formula; symmetry; system; functional; remark; theoretical smallest direct gap [eV]; experimental value
monoclinic hafnium oxide; -; under biaxial strain of +1.2% in the (001) plane; HSE06@PBE; -; 5.947; unstrained HfO2 (monoclinic, P21/c): smallest direct gap 5.61 eV (powder, 300 K, diffuse reflectance)
Cu2ZnSnS4; I-4; +1.5% uniaxial strain along [100]; DFT-PBE; doubtful: the gap is so narrow that the bands may be crossed or inverted; 0.061; -
γ-Si3N4; Fd-3m; -; DFT-PBEsol; -; 3.313; band gap 5.05 eV
GeSi2N4; Pm; +2% biaxial strain in the (001) plane, other dimensions held; vdW-DF-cx; -; 3.080; -
WMoSe4; P-6m2; -0.75% biaxial strain in the (0001) plane; HSE06@PBE; -; 2.056; unstrained WMoSe4 (alloy, P63/mmc): smallest direct gap 1.56 eV (optical absorption at room temperature)
GaCl2 (gallium dichloride); Pnna, No. 52; under biaxial strain of -1.5% in the (001) plane; DFT-PBEsol; -; 3.320; -
Sc2CS; P3m1, No. 156; (0001) biaxial strain, ε_∥ = -2.25%, ε_⊥ = 0; DFT-PBEsol; -; 1.158; -
Sb2STe2; -; 2D form; PBE0@PBE; -; 1.822; -